Simulation summary

We ran PBE on Si substituting for P (site 1 of 3) in NaGe3P3 (Pmc21) (1 in 12) and found that its substitution energy E_sub is 1.38 eV.

When tungsten sulfide selenide (WSeS) (P-3m1, No. 164) is calculated with LDA, the computed band gap is 0.65 eV. When WSeS (P3m1) is measured, the optical gap is 1.89 eV (film, 1 layer, 4 K, reflectance contrast and photoluminescence).